Simulation summary

According to PBEsol, indium aluminum antimonide (InAlSb2) (R3m) has a volume of 31.9 Å³ per atom.
At the PW91 level, the (110) surface of FePtGa2 (P4/mmm) (10.5 Å film) (remark: doubtful: it includes the strain energy of another functional's geometry) shows a surface energy of 1.09 J/m².
According to PET-OMat-S (machine-learned potential), GePdPtSi (P21/m) (remark: without LO-TO splitting) has a top optical phonon of 352 cm⁻¹.
At the PBEsol level, CdMg2ZnS2Se2 (Cmm2) shows a longitudinal speed of sound in a polycrystal of 4.611 km/s, a transverse speed of sound in a polycrystal of 2.199 km/s and an elastic Debye temperature of 255.8 K.
According to PBEsol, the (0001) surface of hexagonal diamond Sn (P63/mmc) (11.4 Å film, hydrogen-capped) (remark: doubtful) has a density of states within about 0.2 eV of the Fermi level of 0.022 states/eV per atom.
At the LAK level, the (100) surface of HfZrO4 (Pmmn) (7.1 Å film) shows an ionization potential of 6.16 eV.
At the vdW-DF2 level, a neutral selenium antisite on the antimony site in a sheet of BiGeSbSe4 (periodic cell with 28 atoms) (remark: doubtful) shows a net spin moment of the cell of 0.000 μB and a largest spin moment on one atom of 0.000 μB.
According to PBEsol, the (100) surface of ScInN2 (C2/m) (20.6 Å film) has a mean distance to the nearest neighbour of 2.238 Å, a distance between the film's outermost nuclei of 18.34 Å and a shortest distance between two atoms of 2.135 Å.
At the PBE level, fcc Co shows a volume of 11.0 Å³ per atom. In experiments on Co (Fm-3m), the volume is 11.13 Å³/atom (diffraction).
At the GFN1-xTB (tight binding) level, P substituting for C (site 1 of 6) in TaSi5C6 (P3m1) (4.17% P) (remark: doubtful: the average over energy may be far from the value at the Fermi level itself, and can even change the other way) shows a density of states within about 0.4 eV of the Fermi level of 0.223 states/eV per atom.
At the r²SCAN+SOC level, Cd substituting for Al (site 1 of 6) in Ta2NbWAl12 (Pmmm) (1 in 24) (remark: doubtful: it includes the strain energy of another functional's geometry) shows a substitution energy of 0.86 eV.
According to PBE, the (11-20) face of zirconium titanium niobium nitride (ZrTi2NbN4) (R3m) (4.6 Å thick) has a density of states within about 0.2 eV of the Fermi level of 0.584 states/eV per atom.
According to LDA, a 2D slab of MoSSe (P-3m1) (4L) has an ionization potential of 4.71 eV.
At the PBEsol level, the (110) surface of Co2FeAl (Fm-3m) (6.0 Å film) shows a density of states within about 0.2 eV of the Fermi level of 0.847 states/eV per atom, a spin polarisation near the Fermi level of -37.72 % and a largest spin moment on one atom of 2.685 μB.
According to LDA, a neutral molybdenum vacancy in tungsten molybdenum boride (WMoB4) (R3m) (24-atom host supercell, chemical potentials taken from the elemental phases) has a defect formation energy of 3.47 eV.
According to MACE-MPA-0 (machine-learned potential), S substituting for N (site 2 of 2) in Hf5C2N3 (C2/m) (1 in 9) has a substitution energy of 1.51 eV.